Measurements on C10H10Fe (P21/c) at ambient pressure find a highest zone-centre phonon of 3105 cm⁻¹ (powder, 295 K, FTIR in KBr pellet). Within r2SCAN+D3(BJ), C10H10Fe in P21/c (at 3 GPa) (remark: without LO-TO splitting) is found to have a highest Γ-point phonon frequency of 3293 cm-1.
Within MACE-MPA-0 (machine-learned potential), CaGeC$_{2}$O$_{6}$ in R$\bar{3}$, No. 148 (remark: without LO-TO splitting) is found to have a highest Γ-point phonon frequency of 1368 cm-1.
NbVS2Se2 in P-3m1 was studied in rVV10 (remark: without LO-TO splitting), where its highest Γ-point phonon frequency equals 383 cm-1.
AgAlKFrCl$_{6}$ in F$\bar{4}$3m, No. 216 was studied in PBEsol (remark: without LO-TO splitting), where its highest Γ-point phonon frequency equals 320 cm-1.
A sheet of Ge2SeTe (+1.5% biaxial strain in its plane) was studied in PET-OMAD-S (machine-learned potential) (remark: without LO-TO splitting), where its highest Γ-point phonon frequency equals 221 cm-1.
Pt$_{5}$MnSb in P4/mmm, No. 123 was studied in r2SCAN (remark: without LO-TO splitting), where its highest Γ-point phonon frequency equals 203 cm-1.
Within PBEsol, La$_{2}$Cs$_{2}$TeSe$_{3}$ in P3m1, No. 156 (remark: without LO-TO splitting) is found to have a highest Γ-point phonon frequency of 177 cm-1.
Within MACE-MPA-0 (machine-learned potential), Au$_{8}$NbTa in P4/m, No. 83 (remark: without LO-TO splitting) is found to have a highest Γ-point phonon frequency of 150 cm-1.
RhNiHf$_{2}$ in P4/mmm, No. 123 was studied in PBEsol (remark: without LO-TO splitting), where its highest Γ-point phonon frequency equals 166 cm-1.
Zn$_{4}$CdSSe$_{4}$ in I$\bar{4}$m2, No. 119 was studied in PET-OMat-S (machine-learned potential) (remark: without LO-TO splitting), where its highest Γ-point phonon frequency equals 281 cm-1.
Within MACE-MPA-0 (machine-learned potential), InAcOSe$_{2}$ in P4/nmm, No. 129 (remark: without LO-TO splitting) is found to have a highest Γ-point phonon frequency of 432 cm-1.
Li6MoO6 in R-3 was studied in HSE06 (remark: without LO-TO splitting), where its highest Γ-point phonon frequency equals 787 cm-1.